Simulation summary

With r2SCAN+rVV10, we obtain for InKS₂ (No. 15) a cell volume per atom of 28 Å^3/atom. In experiments on InKS2 (C2/c), the volume is 27.91 Å³/atom (diffraction).
With phonons alone in r2SCAN, at 300 K, we obtain for Zn₂Be₂P₃ (No. 166) an electron λ_mfp (300 K, r2SCAN) of 8.4 nm.